Simulation summary

Task: estimate the PBEsol result for Sr₂RuNbO₆ (I4/m, no. 87) (-1.5% isotropic strain within the (001) plane).
Answer: cell volume per atom 12 A^3/atom

Q: What does LDA give for TaNbC (P3m1, no. 156) (+3% isotropic strain within the (112̄0) plane)?
A: The cell volume per atom is 14 A^3/atom.

Experiment gives WSe2 (P63/mmc) a volume of 20.15 Å³/atom (diffraction).
Q: What does r2SCAN+rVV10 give for 2H-WSe2 (P63/mmc)?
A: The cell volume per atom is 21 A^3/atom.

Experiment gives unstrained SnO2 (P42/mnm) a volume of 11.91 Å³/atom (diffraction).
Task: estimate the PBE result for SnO2 (I4/m) (-1.6% uniaxial strain along [001]).
Answer: cell volume per atom 16 A^3/atom

Task: estimate the PET-OMAD-S (machine-learned potential) result for Ta₅Ge₃ (I4/mcm, no. 140).
Answer: cell volume per atom 16 A^3/atom

Task: estimate the SevenNet-0 (machine-learned potential) result for CSi₅ (P6̄m2, no. 187).
Answer: cell volume per atom 16 A^3/atom

Task: estimate the PBE+U result for TlGeVO₅ (C2/c, no. 15).
Answer: cell volume per atom 13 A^3/atom

Q: What does PBE give for CoMn (P6̄m2, no. 187) (remark: doubtful)?
A: The cell volume per atom is 10 A^3/atom.

Q: What does PET-OMat-S (machine-learned potential) give for ordered KInI₀.₅Cl₀.₅Br (P4mm, no. 99)?
A: The cell volume per atom is 36 A^3/atom.

Experiment gives GaN (P63mc) a volume of 11.52 Å³/atom (diffraction).
Task: estimate the LDA result for wurtzite GaN.
Answer: cell volume per atom 11 A^3/atom

Q: What does PBE give for VFeNiSi (I-4m2) (at 8 GPa)?
A: The cell volume per atom is 11 A^3/atom.

Q: What does PBEsol give for OsRuB4 (Pmm2) (+2% biaxial strain in the (001) plane)?
A: The cell volume per atom is 9 A^3/atom.